Computed values

monoclinic CdBeSe₂ (space group Cm) by PET-OMat-S (machine-learned potential) → compression modulus 56 GPa
CsCl-type RhMn by HSEsol → theoretical bandgap energy 0.0 eV
hexagonal ZnRbP (space group P-6m2) by PET-OMat-S (machine-learned potential) → lowest zone-centre optic mode frequency (negative when imaginary) 70.26 1/cm, isotropic average of the lattice thermal conductivity tensor at 300 K 3.807 W m-1 K-1, κ_L perpendicular to c at 300 K 4.877 W m-1 K-1, c-axis phonon thermal conductivity κ_ph at T = 300 K 1.668 W m-1 K-1, lattice thermal conductivity (κ_xx + κ_yy + κ_zz)/3 at 300 K with one isotope per element 3.956 W m-1 K-1
tetragonal ordered Al₀.₅Sc₀.₅N (space group P-4m2) by vdW-DF-C09 → theoretical E_g (direct) 2.844 eV
MgSnF6 (space group R-3) by r²SCAN+SOC → theoretical E_g (direct) 4.876 eV
tetragonal FeMn₂Ta₃ (space group P4/mmm) by DFT (LDA) → magnetic moment 0.1 μB per atom
orthorhombic Cu₂GeSe₃ by rev-vdW-DF2 → volume 22 Å3/atom; vs experiment: Cu2GeSe3 (Cc): volume = 21.48 Å³/atom (293 K, diffraction)
cubic ordered Zn₀.₂₅Cd₀.₇₅S (space group Pm-3m) by DFT-r2SCAN (remark: doubtful: the cell and its end members may not have kept one structure) → formation energy referenced to the Fm-3m phases of CdS and ZnS 40.18 meV per atom
tetragonal MoW₂Ta₂ (space group I4mm) by DFT-PBEsol → bulk resistivity at room temperature 4 micro-ohm cm
trigonal MoHfSe₃Te (space group P3m1) by rVV10 → C44 7.94 GPa, Hill-averaged Poisson ratio 0.294
half-Heusler SnAuSc by DFT-PBEsol → isotropic average of the lattice thermal conductivity tensor at 300 K 11.31 W m-1 K-1, lattice thermal conductivity (κ_xx + κ_yy + κ_zz)/3 at 300 K with one isotope per element 11.42 W m-1 K-1; vs experiment: thermal conductivity = 11 W/(m K) (polycrystal, 295 K, less the electrons' part, flash diffusivity with Dulong-Petit heat capacity)
tetragonal HgNa₂Te₂ (space group I4/mmm) by DFT-PBEsol (remark: doubtful) → orientationally averaged effective hole mass (harmonic average) 0.727 mₑ
Heusler MnCo2Si (space group Fm-3m), +3% biaxial strain in the (110) plane by DFT-HSE06 → theoretical bandgap energy 0.0 eV; vs experiment: unstrained MnCo2Si (full-Heusler, Fm-3m): band gap = 0 eV (metallic, no gap)
HfNb2C (space group Cmmm) by DFT (LDA) → volume 15 Å3/atom
Hf3VC4 (space group Pmmm) by DFT-r2SCAN → density 11.32 g/cm3, nearest-neighbor distance averaged over all atoms 2.232 Å, unit-cell parameter a 3.202 Å, b 4.538 Å, c-axis lattice parameter 6.404 Å, ⟨d⟩ from the V site to its 6 NNs 2.223 Å
orthorhombic ordered LaP₀.₇₅Sb₀.₂₅ (space group Cmmm) by DFT-PBEsol → compression modulus 71 GPa